{"compound": "Li3SbO4", "space_group": "P2/c", "method": "AFQMC on cohesion (against r²SCAN)", "cohesive energy correction ΔE_coh from AFQMC [eV per atom]": 0.03}
{"compound": "LaCeBi", "space_group": "I4/mmm, no. 139", "method": "DFT-r2SCAN", "ΔE_f [eV per atom]": -0.89}
{"compound": "CsRbSe3", "space_group": "Cmc21", "method": "DFT-HSE06", "theoretical smallest direct gap [eV]": 1.79}
{"compound": "CuNbO₃", "space_group": "C2/m, no. 12", "method": "DFT-r2SCAN", "calculated density [g/cm3]": 4.93, "E_coh per atom [eV per atom]": 5.91}
{"compound": "TiTaC₂", "space_group": "R-3m, no. 166", "method": "r²SCAN+rVV10", "calculated density [g/cm3]": 9.91, "decomposition energy ΔE_d (compound minus competing phases) [meV atom⁻¹]": 10, "E_coh per atom [eV per atom]": 8.10, "density of states at the Fermi energy [per eV per atom]": 0.28}
{"compound": "Ba₂BiNbO₆", "space_group": "Fm-3m, no. 225", "method": "DFT-HSE06", "theoretical smallest direct gap [eV]": 3.24, "expt.": "Ba2BiNbO6 (double perovskite, R-3): smallest direct gap 3.24 eV (film, UV-vis transmission and reflection)"}
{"compound": "LiBaF₃", "space_group": "Pm-3m, no. 221", "method": "DFT-r2SCAN", "electronic contribution to the dielectric constant from r2SCAN": 2.52}
{"compound": "CaCuBi", "space_group": "P6₃mc, no. 186", "method": "DFT-HSE06", "ΔE_f [eV per atom]": -0.62}
{"compound": "Li₄MnF₈", "space_group": "P2, no. 3", "method": "r²SCAN+U", "remark": "the magnetic order is undecided", "largest site-resolved magnetic moment [μB]": 2.50, "magnetization [T]": 0.25, "energy by which FM order is favored over the best competing order [meV per magnetic atom]": 0.0}
{"compound": "CaFeF₆", "space_group": "C2, no. 5", "method": "r²SCAN+U", "ΔE_f [eV per atom]": -2.90}
{"compound": "BaMgGe", "space_group": "Pnma, no. 62", "method": "DFT-HSE06", "theoretical smallest direct gap [eV]": 0.38, "calculated density [g/cm3]": 4.56, "decomposition energy ΔE_d (compound minus competing phases) [meV atom⁻¹]": 45, "expt.": "BaMgGe (anti-PbFCl type, P4/nmm): density 4.56 g/cm³ (from cell volume, X-ray)"}
{"compound": "LiCaN", "space_group": "Pnma, no. 62", "method": "the RPA on formation and cohesion (on PBEsol's orbitals)", "ΔE_f^RPA [eV per atom]": -0.70, "atomisation energy per atom within the random phase approximation (RPA) [eV per atom]": 3.30, "expt.": "formation enthalpy -217 kJ/mol (powder, high-temperature oxide melt drop solution calorimetry)"}
{"compound": "V₂H", "space_group": "P4₂/nnm, no. 134", "method": "DFT-r2SCAN", "cell volume per atom [Å3/atom]": 9.7}
{"compound": "FrAgAt₂", "space_group": "P4/nmm, no. 129", "method": "r²SCAN+rVV10", "theoretical band gap E_g [eV]": 1.14}
{"compound": "SrYCo2O6", "space_group": "Imm2", "method": "DFT-r2SCAN", "ΔE_f [eV per atom]": -2.23}
{"compound": "HBrO", "space_group": "Pnma", "method": "optB86b-vdW", "cell volume per atom [Å3/atom]": 18.6}